{"compound": "monoclinic intermetallic Cd3Y4Fe2", "space_group": "P2/m", "system": "FM spin arrangement", "method": "SCAN+rVV10", "magnetic moment per atom [μ_B/atom]": 0.36}
{"compound": "trigonal VPt3Se6Te2", "space_group": "P3m1", "system": "+2% [11-20] uniaxial strain, lateral dimensions fixed", "method": "r2SCAN+D3(BJ)", "magnetic moment per atom [μ_B/atom]": 0.13}
{"compound": "trigonal intermetallic AgCo4Ni3", "space_group": "P3m1", "method": "HSE06", "remark": "doubtful: the run may have ended in a false, metastable or unconverged electronic or spin state", "magnetic moment per atom [μ_B/atom]": 1.32}
{"compound": "rhombohedral ruthenium hafnium vanadium nitride (Ru2HfVN4)", "space_group": "R3m", "method": "v2-sregTM", "magnetic moment per atom [μ_B/atom]": 0.12}
{"compound": "cubic perovskite TlNiF3", "system": "(110) in-plane biaxial strain of +1%", "method": "HSE06", "magnetic moment per atom [μ_B/atom]": 0.00, "experimental value": "unstrained TlNiF3 (6H, P63/mmc): saturation moment per atom = 0.084 μB (77 K)"}
{"compound": "hcp cobalt", "space_group": "P63/mmc", "system": "moments aligned in the same direction", "method": "PBEsol+SOC", "magnetic moment per atom [μ_B/atom]": 1.52, "experimental value": "Co (P63/mmc): saturation moment per atom = 1.72 μB (single crystal, Magnetization curves down to 2.4 K)"}
{"compound": "tetragonal lanthanum manganese iron arsenide (La2MnFe3As4)", "space_group": "P-4m2", "method": "SOGGA", "remark": "not the ground state", "magnetic moment per atom [μ_B/atom]": 0.51}
{"compound": "Ti2FeIr2CuGa2", "space_group": "P-4m2", "system": "-0.5% biaxial strain in the (001) plane", "method": "BEEF-vdW", "magnetic moment per atom [μ_B/atom]": 0.15}
{"compound": "Nb4V4Ru4Al3Ga", "space_group": "P-43m", "system": "on the lattice of Nb4Mn4Ru4Al3Ga", "method": "PBEsol", "magnetic moment per atom [μ_B/atom]": 0.67}
{"compound": "monoclinic nickel tungstate", "system": "+2% equibiaxial strain in (010), other strain components zero", "method": "PBEsol", "magnetic moment per atom [μ_B/atom]": 0.33}
{"compound": "monoclinic strontium zirconium iridium oxide (Sr2ZrIrO6)", "space_group": "C2/m", "system": "at 4 GPa", "method": "HSE06", "magnetic moment per atom [μ_B/atom]": 0.10}
{"compound": "monoclinic intermetallic Co2PdPtNi8", "space_group": "C2/m", "method": "LDA", "magnetic moment per atom [μ_B/atom]": 0.76}
{"compound": "tetragonal Pb4MnSe2Te3", "space_group": "I4mm", "system": "(001) in-plane biaxial strain of +1.2%", "method": "r²SCAN", "remark": "not the ground state", "magnetic moment per atom [μ_B/atom]": 0.50}
{"compound": "tetragonal intermetallic Sc5Co4Pb", "space_group": "P4/mmm", "method": "HSE03", "remark": "doubtful: it relaxed to a cell whose proportions differ from the given one's by over 8%", "magnetic moment per atom [μ_B/atom]": 0.21}
{"compound": "trigonal potassium ruthenium fluoride (K2RuF6)", "space_group": "P-3m1", "method": "PBEsol", "magnetic moment per atom [μ_B/atom]": 0.22}
{"compound": "Heusler MnFe2Si", "method": "BEEF-vdW", "magnetic moment per atom [μ_B/atom]": 0.75, "experimental value": "saturation moment per atom = 0.583 μB (L2_1)"}
{"compound": "tetragonal intermetallic VCuCd2", "space_group": "P4/mmm", "system": "at the lattice parameters of VCuGa2", "method": "LDA", "magnetic moment per atom [μ_B/atom]": 0.00}
{"compound": "CoCu4", "space_group": "P42/m", "method": "PBEsol", "magnetic moment per atom [μ_B/atom]": 0.26}
{"compound": "Ta2Mo5Co", "space_group": "Pmmm", "method": "r²SCAN", "magnetic moment per atom [μ_B/atom]": 0.21}
{"compound": "CrNi2Te4", "space_group": "C2/m", "method": "r²SCAN", "magnetic moment per atom [μ_B/atom]": 0.35}
{"compound": "RuFe2Al3", "space_group": "P4/mmm", "method": "MVS", "magnetic moment per atom [μ_B/atom]": 0.66}
{"compound": "Fe2AlB2 MAB phase", "system": "applied [100]–[001] shear of +3.6%", "method": "TASK", "magnetic moment per atom [μ_B/atom]": 0.62, "experimental value": "unstrained Fe2AlB2 (orthorhombic Fe2AlB2 type, Cmmm): saturation moment per atom = 0.5 μB (powder, SQUID magnetometry)"}
{"compound": "Na2OsCl6", "space_group": "R-3", "system": "-0.5% biaxial strain in the (0001) plane", "method": "PBEsol+SOC", "magnetic moment per atom [μ_B/atom]": 0.16}
{"compound": "orthorhombic calcium europium iron silicide (CaEuFe4Si4)", "space_group": "Cmmm", "system": "-3% equibiaxial strain in (010), other strain components zero", "method": "SCAN+rVV10", "magnetic moment per atom [μ_B/atom]": 1.10}
{"compound": "WFePt6", "space_group": "P4/mmm", "method": "r²SCAN", "magnetic moment per atom [μ_B/atom]": 0.00}
{"compound": "tetragonal triiron boride (Fe3B)", "space_group": "I-42m", "method": "LDA", "magnetic moment per atom [μ_B/atom]": 1.15}
{"compound": "monoclinic iron aluminum oxide (FeAlO4)", "space_group": "P21/c", "system": "at the lattice parameters of RuAlO4", "method": "PBEsol", "magnetic moment per atom [μ_B/atom]": 0.50}
{"compound": "rhombohedral manganese aluminum tin oxide (MnAl2SnO6)", "space_group": "R3", "method": "r²SCAN", "magnetic moment per atom [μ_B/atom]": 0.50}
{"compound": "tetragonal ordered Hf0.5Ti0.5Zr2In2", "space_group": "P4/m", "method": "HISS", "magnetic moment per atom [μ_B/atom]": 0.45}
{"compound": "orthorhombic iron cobalt nickel boride (Fe2CoNiB4)", "space_group": "Amm2", "method": "MGGAC", "magnetic moment per atom [μ_B/atom]": 0.44}
{"compound": "Li2MnCl4", "space_group": "I-4", "system": "spins up-up-down", "method": "PBEsol+U", "magnetic moment per atom [μ_B/atom]": 0.24}
{"compound": "cubic manganese iron indium oxide (Mn6FeInO2)", "space_group": "Fm-3m", "method": "PBEsol", "magnetic moment per atom [μ_B/atom]": 2.03}